Simulation summary

Crystal & Space group & System & experimental value & Functional & Volume [Å³/atom] \\
\hline
SrBePH & No. 156 & - & - & PBEsol & 14.7 \\
Ti$_{4}$AuZn & No. 123 & - & - & r2SCAN & 16.5 \\
VAu & No. 65 & - & - & PBEsol & 15.0 \\
Cd$_{2}$Be$_{2}$STe$_{3}$ & No. 156 & - & - & PET-MAD-S 1.6 (machine-learned potential) & 26.5 \\
BiSI (bismuth thioiodide) & No. 11 & - & BiSI (Pnma): volume 29.62 Å³/atom (diffraction) & r2SCAN+D3(BJ) & 34.9 \\
Mg$_{2}$CuGaTe$_{4}$ & No. 121 & - & - & r2SCAN & 30.5 \\
Zn$_{2}$Hg$_{2}$SSe$_{2}$Te & No. 25 & - & - & PBEsol & 25.8 \\
Cs$_{2}$Sb$_{2}$STe$_{2}$Se & No. 1 & - & - & r2SCAN+SOC & 43.4 \\
TiW2Al2 & P4/mbm & - & - & SCAN & 15.1 \\
Cd$_{6}$Te$_{5}$Se & No. 8 & +0.75% equibiaxial strain in (010) & - & MACE-MPA-0 (machine-learned potential) & 35.9 \\
RbAuC2 & P42/mmc & - & - & MS2 & 27.2 \\
NaMgPO$_{4}$ (sodium magnesium orthophosphate) & No. 82 & at 20 gigapascals & NaMgPO4 (P212121) at ambient pressure: volume 10.93 Å³/atom (293 K, diffraction) & r2SCAN & 11.0 \\
Nb$_{5}$In & No. 123 & - & - & AM05 & 18.0 \\
wurtzite boron monoarsenide & No. 186 & at 8 gigapascals & BAs (F-43m) at ambient pressure: volume 13.63 Å³/atom (diffraction) & r2SCAN-L & 13.1 \\
GaAl$_{3}$As$_{2}$PSb & No. 8 & - & - & r2SCAN & 23.7 \\
Heusler MnFe$_{2}$Si & - & -0.8% equibiaxial strain in (110) & unstrained MnFe2Si (Fm-3m): volume 10.92 Å³/atom (diffraction) & PET-OMat-S (machine-learned potential) & 10.7 \\
VSTe & No. 156 & - & - & r2SCAN+rVV10 & 22.6 \\
SrMgAgSn$_{2}$ & No. 119 & [001] axis strained uniaxially by +1.5% & - & AM05 & 26.1 \\
monoclinic nickel diphosphide & - & - & volume 14.50 Å³/atom (diffraction) & vdW-DF-cx & 14.4 \\
ordered In$_{0.25}$Al$_{0.75}$As & No. 156 & - & - & rev-vdW-DF2 & 25.0 \\
Ti$_{2}$RhPdGa$_{2}$ & No. 187 & - & - & PBEsol & 14.4 \\
PtCu$_{2}$Al & No. 10 & - & - & PET-OMAD-S (machine-learned potential) & 13.0 \\
Cs$_{3}$TeO$_{4}$F & No. 215 & - & - & r2SCAN & 26.2 \\
VRuCoSi$_{3}$ & No. 160 & at 6 gigapascals & - & r2SCAN & 13.6 \\